[HSE] Bi3 Ga1 Sn1 Zn1 (No. 5): density of states within about 0.4 eV of the Fermi level = 0.113 states/eV per atom
[GGA-PBEsol] N1 Zr2 (No. 141), +1.5% biaxial strain parallel to (001) (remark: without LO-TO splitting): top optical phonon = 554 cm-1
[rVV10] S2 Te2 W1 Zr1 (No. 156): density of states within about 0.2 eV of the Fermi level = 0.446 states/eV per atom
[vdW-DF2] B1 YAs: volume = 26.5 Å³/atom; vs measured: volume 24.21 Å³/atom (diffraction)
[HSE] chalcopyrite AgAlS2 (I-42d): calculated band gap = 3.18 eV; vs measured: band gap 3.13 eV (chalcopyrite)
[r²SCAN] RuAuZn2 (Fm-3m), on the lattice of RuCuZn2: mean distance to the nearest neighbour = 2.557 Å, mean distance from the Au site to its 8 nearest neighbours = 2.557 Å
[LDA] O1 S5 W2 (No. 12) (remark: doubtful: it includes the strain energy of another functional's geometry): energy of formation = -0.50 eV/atom
[GGA-PBEsol] SnRuGe (F-43m): volume = 19.0 Å³/atom